Computed values

HSE06@PBE predicts that monoclinic GeHfLa2O7 (Cm) (5 GPa) has a calculated band gap of 4.5 eV. HSE06 gives CSi3O8 (C2/m) a calculated band gap of 4.9 eV. r2SCAN+rVV10 predicts that β′-AgMg (8 GPa) has a calculated band gap of 0.0 eV. Experimentally, AgMg (Pm-3m) at ambient pressure has a band gap of 0 eV (metallic, no gap). PBE gives triclinic LiMnO2 (P-1) (-1.5% (001) biaxial strain) a calculated band gap of 1.1 eV. PBE gives tetragonal CoFe3Ni2 (P4/mmm) a calculated band gap of 0.0 eV. HSE06@PBE gives orthorhombic GeO2Sn (Cmc21) a calculated band gap of 2.4 eV. r²SCAN gives orthorhombic As3GaIn2 (Imm2) a calculated band gap of 0.3 eV. vdW-DF-cx gives orthorhombic B4Co2Mo (Immm) (-1.5% (010) biaxial strain) a calculated band gap of 0.0 eV. PBE0@PBE predicts that a two-dimensional crystal of Pb2SSe (strained -1.5% along both in-plane axes) has a calculated band gap of 2.2 eV. PBEsol predicts that a two-dimensional crystal of OPb (same cell size and shape as SnO) has a calculated band gap of 3.0 eV. HSE06 predicts that trigonal AlGaN2 (P3m1) has a calculated band gap of 4.0 eV. vdW-DF gives trigonal SSb4Se (P-3m1) (same cell size and shape as Bi4SeS) a calculated band gap of 0.0 eV. TASK predicts that tetragonal Hf2S8TiZr (P-42m) has a calculated band gap of 1.2 eV. GFN1-xTB (tight binding) gives rutile O2Ti (+2% strain along the [100] axis, no transverse cell relaxation) a calculated band gap of 1.5 eV. As measured, unstrained O2Ti (rutile, P42/mnm) has a band gap of 3.0 eV (bulk). LDA predicts that monoclinic Re2Se7TeW2 (Pm) has a calculated band gap of 0.0 eV. PBE gives orthorhombic MgSiN2 (Pna21) a calculated band gap of 3.8 eV. As measured, it has a band gap of 5.6 eV (X-ray emission and absorption). revTPSS gives A-La2O3 a calculated band gap of 3.9 eV. Measurements on La2O3 (P-3m1) find a band gap of 5.4 eV (single crystal, optical absorption edge). HSE06@PBE gives tetragonal GaIn3P4 (P-4m2) (biaxially strained by +1.6% in the (001) plane, cell otherwise fixed) a calculated band gap of 1.1 eV. When In0.75Ga0.25P (P63mc) is measured, the band gap is 1.6 eV (nanostructure, 10 K, photoluminescence assigned to band-to-band emission). PW91 predicts that cubic O3SrTi (Pm-3m) (+0.5% [001] uniaxial strain) has a calculated band gap of 1.8 eV. Experiment gives unstrained O3SrTi (Pm-3m) a band gap of 3.2 eV (bulk). r²SCAN gives rhombohedral AlInNSb (R3m) (+2% (0001) biaxial strain) a calculated band gap of 0.0 eV. HSE06 predicts that a two-dimensional crystal of CdI2 has a calculated band gap of 3.5 eV. WC gives LaCuOSe (P4/nmm) a calculated band gap of 1.5 eV. As measured, it has a band gap of 2.82 eV. PBE predicts that trigonal S2SeZn3 (P3m1) has a calculated band gap of 1.3 eV. HSE06 gives orthorhombic ClFHRb (Ima2) (same cell size and shape as CsHClF) a calculated band gap of 6.2 eV. r²SCAN gives hexagonal AlInS3 (P63/mmc) a calculated band gap of 1.6 eV. LDA predicts that Cu3TaSe2S2 (Cmm2) (+2% biaxial strain in the (001) plane, other dimensions held) has a calculated band gap of 1.6 eV. rSCAN gives tetragonal GaO4P (I-4) (+1.2% [110] uniaxial strain) a calculated band gap of 5.5 eV. As measured, unstrained GaO4P (P3121) has a band gap of 7.1 eV. PBEsol gives hexagonal Os (P63/mmc) (2 GPa) a calculated band gap of 0.0 eV. When Os (P63/mmc) at ambient pressure is measured, the band gap is 0 eV (a metal, no gap). PBEsol+D3 predicts that orthorhombic AlCu6Ga (Pmm2) has a calculated band gap of 0.0 eV. GW (G0W0@PBEsol) gives Cs2PtC2 (P-3m1) a calculated band gap of 1.7 eV. HSE06@PBE predicts that trigonal S3SeW2 (P3m1) has a calculated band gap of 1.3 eV. PBEsol0 gives trigonal CaP2Zn2 (P-3m1) (-2% (0001) biaxial strain) a calculated band gap of 2.1 eV.